Calculated properties

Task: estimate the DFT (PBEsol) result for TiSiO4 [C2, no. 5].
Answer: electron band mass 2.54 m_0

Task: estimate the DFT (PBEsol) result for VTiNb2O8 [Cm, no. 8] ((001)-plane biaxial strain: -1.6%).
Answer: a-axis lattice constant 12.03 Å, lattice parameter b 3.838 Å, unit-cell parameter c 6.639 Å, mass per unit volume 4.657 g/cm³, mean NN distance 1.881 Å and minimum first-shell distance around V 1.850 Å

As measured, C (diamond, Fd-3m) has a shear modulus of 532.6 GPa (single crystal, GHz-ultrasonic interferometry) and a Young's modulus of 1000 GPa (type IIa).
Q: What does DFT (PBEsol) give for 4H diamond (C) [P63/mmc]?
A: The GH is 530.1 GPa, the polycrystalline Young's modulus (Hill) is 1143 GPa, the elastic constant C11 is 1197 GPa, the elastic constant C12 is 109.4 GPa and the elastic constant C13 is 42.82 GPa.

Task: estimate the DFT (PBE) result for InAu [P3m1, no. 156].
Answer: mass per unit volume 10.73 g/cm³, mean NN distance 2.807 Å, a-axis lattice constant 3.813 Å, unit-cell parameter c 7.666 Å and mean bond length between the Au site and its 12 nearest neighbours 3.301 Å

Task: estimate the DFT (PBEsol) result for AgNa2I3 [P-3m1, no. 164] ((0001)-plane biaxial strain: +0.8%).
Answer: atomic volume 30.8 Å^3/atom

Task: estimate the DFT (PBEsol) result for ordered W0.5Mo0.5O3 [P2_1, no. 4] (remark: doubtful).
Answer: hole effective mass mh* harmonically averaged over directions 1.718 m_0

Q: What does DFT (PBEsol) give for a free-standing 2D crystal of B2PN (isotropic in-plane strain of -1.5%)?
A: The mean NN distance is 1.538 Å, the thickness excluding van der Waals radii is 0.000 Å, the minimum first-shell distance around B is 1.437 Å and the largest B–ligand distance in the first coordination shell is 1.522 Å.

Q: What does DFT (PBE) give for AlCu3 [P4/mmm, no. 123] (-1.5% [001] uniaxial strain)?
A: The atomic volume is 12.6 Å^3/atom.

Q: What does DFT (PBEsol) give for In2AlP3 [I-4m2]?
A: The bulk modulus K is 73 GPa.

Task: estimate the DFT-LDA result for Al2FeLa3O9 [Cmmm, no. 65] (biaxially strained by +4.5% in the (001) plane, cell otherwise fixed).
Answer: electronic density of states near the Fermi level (within about 0.4 eV) 0.157 states/eV per atom, spin polarization ratio near the Fermi energy -68.16 % and largest on-site spin moment 3.547 μ_B

Task: estimate the DFT (PBEsol) result for GaInAsSb [P3m1, no. 156].
Answer: lowest zone-center optical phonon frequency (negative if imaginary) 37.51 cm⁻¹

Q: What does rSCAN give for AgCaGe [P-62m, no. 189] ((0001)-plane biaxial strain: +0.5%)?
A: The atomic volume is 21.5 Å^3/atom.

Q: What does PBEsol+D3(BJ)-ATM give for AlGaIn2Se6 [P-6m2, no. 187]?
A: The bulk modulus K is 70 GPa.

Task: estimate the r2SCAN meta-GGA result for Mn2SrO4 [Pnma, no. 62].
Answer: magnetic moment per atom 1.14 μB/atom

Task: estimate the DFT-LDA result for CrCuAs [P-62m] (remark: not the ground state).
Answer: electronic density of states near the Fermi level (within about 0.2 eV) 0.474 states/eV per atom, spin polarization ratio near the Fermi energy 34.94 % and largest on-site spin moment 3.746 μ_B

Q: What does DFT (PBEsol) give for antiperovskite Sc3InN [Pm-3m] (-1.5% biaxial strain in the (001) plane)?
A: The lowest zone-center optical phonon frequency (negative if imaginary) is 156.3 cm⁻¹.